First-principles data

Y2GeP [No. 63] was studied in r2SCAN, quasi-harmonic to first order, where its mean linear thermal expansion coefficient at room temperature from r2SCAN equals 10.5 10⁻⁶/K, its mean αL (r²SCAN, 300–1000 K) equals 11.0 10⁻⁶/K, its Grüneisen γ (300 K, r²SCAN) equals 1.55, its r2SCAN thermal pressure coefficient at room temperature equals 2.63 MPa/K, its axial thermal expansivity along a at room temperature from r²SCAN equals 3.9 10⁻⁶/K and its αb (300 K, r2SCAN) equals 10.9 10⁻⁶/K.
rhombohedral Sb2Te3 was studied in r2SCAN+rVV10, quasi-harmonic to first order, where its mean linear thermal expansion coefficient at room temperature from r2SCAN equals 15.1 10⁻⁶/K, its mean αL (r²SCAN, 300–1000 K) equals 15.1 10⁻⁶/K, its Grüneisen γ (300 K, r²SCAN) equals 1.03 and its r2SCAN thermal pressure coefficient at room temperature equals 1.27 MPa/K. Experimentally, it has a Grüneisen parameter of 2.3 (270 K).
icosahedral boron arsenide (B6As) was studied in r2SCAN, quasi-harmonic to first order, where its mean linear thermal expansion coefficient at room temperature from r2SCAN equals 3.2 10⁻⁶/K, its mean αL (r²SCAN, 300–1000 K) equals 5.6 10⁻⁶/K, its Grüneisen γ (300 K, r²SCAN) equals 0.80 and its r2SCAN thermal pressure coefficient at room temperature equals 1.77 MPa/K. In the lab, it shows a linear thermal expansion coefficient of 5.1 10⁻⁶/K (298 to 1280 K, synchrotron X-ray powder diffraction).
Within r2SCAN, quasi-harmonic to first order, HfTa3Ga2 [No. 42] is found to have a mean linear thermal expansion coefficient at room temperature from r2SCAN of 7.1 10⁻⁶/K, a mean αL (r²SCAN, 300–1000 K) of 7.5 10⁻⁶/K, a Grüneisen γ (300 K, r²SCAN) of 1.68 and a r2SCAN thermal pressure coefficient at room temperature of 3.85 MPa/K.
AlSb [No. 216] was studied in r2SCAN+rVV10, quasi-harmonic to first order, where its mean linear thermal expansion coefficient at room temperature from r2SCAN equals 4.3 10⁻⁶/K, its mean αL (r²SCAN, 300–1000 K) equals 4.9 10⁻⁶/K, its Grüneisen γ (300 K, r²SCAN) equals 0.57 and its r2SCAN thermal pressure coefficient at room temperature equals 0.73 MPa/K. When AlSb (F-43m) is measured, the linear thermal expansion coefficient is 4 10⁻⁶/K (zincblende, 300 K) and the Grüneisen parameter is 0.6 (high-temperature value, thermal expansion).